Simulation summary

AM05 predicts that a (100)-oriented surface of Ag₂La₂O₅ (space group C2/m, #12) (d_slab = 12.3 Å) has a density of states within about 0.2 eV of the Fermi level of 0.311 states/eV per atom. HSEsol predicts that GaNi₄Ta (space group C2/m, #12) has a calculated band gap of 0.0 eV. GGA-PBEsol gives a film, in (100) orientation, of SnTe₅ (~11 Å thick, outermost Te replaced by S) a mean distance to the nearest neighbour of 2.709 Å, a height between the outermost atoms of 7.714 Å and a distance from a replaced site to the nearest atom of the rest of the film of 2.547 Å. r²SCAN predicts that a V_Ta× center (next to 8 Rh and 4 Ta) in Rh₂IrTa₃ (space group P4/mmm, #123) (24 atoms per supercell) has a density of states within about 0.4 eV of the Fermi level of 0.694 states/eV per atom. r²SCAN predicts that a (110)-oriented surface of Ag₅La₄Ca (space group P4/mmm, #123) (d_slab = 10.5 Å) has a surface energy of 0.8 J/m2. MACE-MPA-0 (machine-learned potential) gives a S_Si center in dimagnesium silicide (space group Fm3̄m, #225) (1 of 16 replaced) a substitution energy of -1.7 eV. r²SCAN predicts that a (101)-oriented surface of TiMg (space group P4/nmm, #129) (d_slab = 8.2 Å) has a density of states within about 0.2 eV of the Fermi level of 0.873 states/eV per atom. vdW-DF-cx gives the (111) surface of L12 ZrPt3 (space group Pm-3m) (4.6 Å film) a density of states within about 0.2 eV of the Fermi level of 0.951 states/eV per atom. r²SCAN predicts that a (110)-oriented surface of Ni₅FeMn₄ (space group P4/mmm, #123) (d_slab = 7.7 Å) has a surface energy of 2.0 J/m2. HSEsol predicts that Hg substituting for Zn in BeZnSi2As4 (space group I-4) (1 in 4) has a calculated widest gap near the Fermi level of 1.663 eV and a calculated gap between filled and empty levels of 1.663 eV. GGA-PBEsol gives a (101̄0)-oriented surface of hexagonal lithium iodate (d_slab = 18.7 Å) a mean distance to the nearest neighbour of 1.864 Å, a distance between the film's outermost nuclei of 18.92 Å and a shortest distance between two atoms of 1.789 Å. HSE gives a (101̄1)-oriented surface of Cu₇Nb₆ (space group R3̄m, #166) (d_slab = 12.6 Å) a calculated band gap of 0.0 eV. GGA-PBEsol gives Sn₃Pd₂Mg₈ (space group Cmmm, #65) a bulk modulus of 53 GPa. MS-PBEl predicts that a (101̄0)-oriented surface of delafossite PdRhO₂ (d_slab = 4.4 Å) has a work function of 5.6 eV. HSE predicts that a Hf_Bi center in a sheet of Bi₂NiF₈ (1 of 6 replaced) (remark: not the ground state; doubtful) has a calculated widest gap near the Fermi level of 1.395 eV. Stillinger-Weber (force field) predicts that ordered Cd₀.₈Zn₀.₂S (space group I4̄, #82) has an elastic constant C44 of 41.94 GPa, a Poisson's ratio (Hill average) of 0.249, a longitudinal speed of sound in a polycrystal of 4.908 km/s, a transverse speed of sound in a polycrystal of 2.836 km/s and an elastic Debye temperature of 325.9 K. rSCAN gives GaAl2AsSb2 (space group Cm) a hole mass (harmonic mean over directions) of 0.179 m_e. GGA-PBEsol predicts that Zn3CdHg4Te8 (space group Cm) has a calculated band gap of 0.0 eV. PET-MAD-S 1.6+D3(BJ) (machine-learned potential) predicts that a nanosheet of Sc₂CF₂ (space group P3̄m1, #164) (number of layers: 1) has a cleavage energy of 0.6 J/m2. In experiments on FeCo2Ge (Fm-3m), the formation enthalpy is -46.39 kJ/mol (powder, 298 K, high-temperature direct synthesis calorimetry). DFT-LDA predicts that FeCo₂Ge (space group Pm3̄m, #221) (remark: doubtful: it includes the strain energy of another functional's geometry) has an energy of formation of -0.1 eV/atom. HSE12s predicts that PdGeS (space group Pca21) has a calculated widest gap near the Fermi level of 0.438 eV and a calculated gap between filled and empty levels of 0.438 eV. r²SCAN predicts that a (101̄1)-oriented surface of PdIr₂Y₄ (space group R3̄m, #166) (d_slab = 12.3 Å) has a density of states within about 0.2 eV of the Fermi level of 0.682 states/eV per atom. vdW-DF-C09 predicts that the (110) surface of Ti4MoCo3 (space group P4/mmm) (10.7 Å film) (remark: doubtful: it includes the strain energy of another functional's geometry) has a surface energy of 2.5 J/m2. GGA-PBEsol predicts that the (010) surface of Ti2Pt3 (space group Cmcm) (9.5 Å film) has a density of states within about 0.2 eV of the Fermi level of 0.764 states/eV per atom. HSE03 gives Ni₂VTe₃ (space group P2₁/m, #11) a calculated band gap of 0.0 eV. GGA-PBEsol gives the (110) surface of Cs2HfCl4Br2 (space group C2/m) (12.7 Å film) a surface energy of 0.1 J/m2. GGA-PBEsol predicts that Ca3Ag3PSb2 (space group P-62m) has a volume of 22 Å³/atom. SOGGA gives the (110) surface of BiGaSe3 (space group P21/m) (13.9 Å film) an ionization energy of 5.7 eV. HSE predicts that ZnYb₂S₂Te₂O₁₄ (space group P1̄, #2) (remark: 4f levels left out) has a calculated gap between filled and empty levels of 5.918 eV. r²SCAN predicts that a (010) film of Ta3Mo2Rh (about 13 Å thick ({110} on the underlying cubic axes), with W for the outermost Mo) has a density of states within about 0.2 eV of the Fermi level of 0.744 states/eV per atom. r2SCAN+D3(BJ) gives a V_Sn× center (site 2 of 4) in ordered SnS₁.₂₅Te₀.₇₅ (space group Pm, #6) (24 atoms per supercell) a mean outward shift of the defect site's first shell of neighbours of -0.306 Å and a largest shift of a host atom of 2.576 Å. PET-OMat-S (machine-learned potential) predicts that ordered BaLaSb₀.₇₅As₀.₂₅ (space group Amm2, #38) has a shear modulus (Hill average) of 15.30 GPa, a Young's modulus (Hill average) of 39.14 GPa, a highest zone-centre vibration of the computed cell of 116.1 cm⁻¹, an energy of mixing from BaLaSb and BaLaAs in the I4/mmm structure of 5.193 meV/atom, a Poisson's ratio (Hill average) of 0.279 and a longitudinal speed of sound in a polycrystal of 2.968 km/s.